crystal & symmetry & case & method & remark & result & lab value \\
\hline
Ti2VNi3 & R-3m & +1% uniaxial strain along [1-100] & PET-MAD-S 1.6 (machine-learned potential) & - & energy relative to the unstrained cell 0.919 meV/atom; uniaxial stress, positive in tension 2.360 GPa & - \\
BaSr3Ti4O12 & Amm2, orthorhombic & cell parameters taken from BaSr3Zr4O12 & r2SCAN & - & mean electron mass 0.81 electron masses & - \\
RbAg2TlSe2 & Pmma, orthorhombic & - & HSE06 & - & theoretical band gap 1.13 eV & - \\
Na4SnPb3Br12 & I4/m, tetragonal & - & PBEsol & - & theoretical band gap 1.45 eV & - \\
hexagonal tungsten monocarbide & P-6m2, hexagonal & ε_biax = -0.75% in the (11-20) plane & HSEsol & - & theoretical band gap 0.00 eV & unstrained WC (P-6m2): band gap = 0 eV (a metal, no gap) \\
CoNi2In3 & P-3m1, trigonal & - & AM05 & - & density of states within about 0.2 eV of the Fermi level 0.747 states/eV per atom; spin polarisation near the Fermi level -16.50 %; largest spin moment on one atom 0.306 μB & - \\
Nb2FeIr3 & Cmmm, orthorhombic & - & PBEsol & - & bulk modulus 298 GPa & - \\
RbTlCu2H4 & F-43m & - & PBEsol & - & mean electron mass 0.38 electron masses & - \\
NaCu3ZrSe2S2 & Cmm2, orthorhombic & - & r2SCAN & - & theoretical band gap 1.76 eV & - \\
Pt5Zn3 & Pbam & - & HSE06 & - & energy of formation -0.57 eV per atom & - \\
Al5Ga3P4As4 & P1, triclinic & uniaxially strained by -1.5% along [100] & PBEsol & - & lattice constant a 6.860 Å; lattice constant b 7.056 Å; lattice constant c 7.294 Å; density 4.620 g/cm³; mean distance to the nearest neighbour 2.523 Å; shortest distance from As to its first shell of neighbours 2.568 Å & - \\
Na2ScAsSe2S2 & P2/m, monoclinic & - & HSE06 & - & mean distance from the As site to its 6 nearest neighbours 2.629 Å & - \\
BaNbS3 & Pm-3m & +1.5% biaxial strain in the (001) plane, other dimensions held & HSE12s & - & density of states within about 0.2 eV of the Fermi level 0.241 states/eV per atom; energy relative to the unstrained cell 7.132 meV/atom; mean in-plane stress, positive in tension 3.206 GPa & - \\
FeTe (iron monotelluride) & Cmcm, orthorhombic & - & AM05 & - & density of states within about 0.4 eV of the Fermi level 1.377 states/eV per atom; largest spin moment on one atom 1.753 μB & FeTe (P4/nmm): ordered moment = 2 μB (for Fe, approximate value, slight excess Fe, neutron diffraction) \\
CaAu5Si2 & Immm, orthorhombic & uniaxially strained by -1% along [010] & HSE12s+SOC & - & density of states within about 0.2 eV of the Fermi level 0.264 states/eV per atom & - \\
Al4SbSe3 & I4/mmm, tetragonal & - & MACE-MPA-0 (machine-learned potential) & without LO-TO splitting & top optical phonon 248 cm⁻¹ & - \\
CaLaGdCu6 & P6/mmm & - & HSE06 & - & net moment 0.86 μB per atom & - \\
C18H14O2Te2 & P-1, triclinic & - & r²SCAN+D3(BJ) & - & mean electron mass 0.65 electron masses & - \\
Mn8O & Fm-3m, cubic & - & LDA & doubtful: the cell isn't fully relaxed & net moment 0.10 μB per atom & - \\
RuPd3 & Pm-3m & - & WC & doubtful & mean Fermi velocity 3.319 10⁵ m/s & - \\
In3Al2Sb3As2 & Cm, monoclinic & ε_biax = +1% in the (001) plane & HSE06 & - & volume 30.1 Å³ per atom & - \\
Lu3PdNi2 & P4/mmm & -2% biaxial strain in the (100) plane & PBEsol & - & density of states within about 0.2 eV of the Fermi level 0.590 states/eV per atom; energy relative to the unstrained cell 7.703 meV/atom; mean in-plane stress, positive in tension -3.543 GPa & - \\
AgHoO2 & R-3m, rhombohedral & - & PBEsol & not the ground state & net moment 1.00 μB per atom & - \\
Y3Pd2Ga7 & R-3m & - & PBEsol & - & energy of formation -0.71 eV per atom & - \\
MgMnCl4 & P2/m, monoclinic & - & HSE06 & - & net moment 0.83 μB per atom & - \\
HfPd9Si2 & P4/mmm & - & BEEF-vdW & - & energy of formation -0.52 eV per atom & - \\
YbOCl (ytterbium oxide chloride) & R-3m, rhombohedral & - & HSE06+D3 & - & lattice constant a 3.684 Å; lattice constant c 27.91 Å; density 6.820 g/cm³; mean distance to the nearest neighbour 2.375 Å; shortest distance from Cl to its first shell of neighbours 2.728 Å; longest distance from Cl to its first shell of neighbours 2.728 Å & a = 3.725, c = 27.84 Å (powder, X-ray diffraction) \\
Mg2In3MnS8 & R-3m, rhombohedral & pressurized to 1.5 GPa & r2SCAN & - & lattice constant a 7.535 Å; lattice constant c 18.20 Å; density 3.923 g/cm³; mean distance to the nearest neighbour 2.470 Å; shortest distance from S to its first shell of neighbours 2.417 Å; longest distance from S to its first shell of neighbours 2.610 Å & - \\
Ti4AuAl3 & P4/mmm, tetragonal & - & SCAN+rVV10 & doubtful: it includes the strain energy of another functional's geometry & energy of formation -0.49 eV per atom & - \\
MnIn2 & P4/mmm & - & SCAN & - & net moment 1.10 μB per atom & - \\
Li4OBr2 & I4/mmm, tetragonal & +2% equibiaxial strain in (110), other strain components zero & AM05 & doubtful & hole mass (harmonic mean over directions) 2.458 m_e & - \\
FeSe (ferrous selenide) & P63/mmc, hexagonal & - & PBEsol & - & volume 15.0 Å³ per atom & volume = 17.06 Å³/atom (diffraction) \\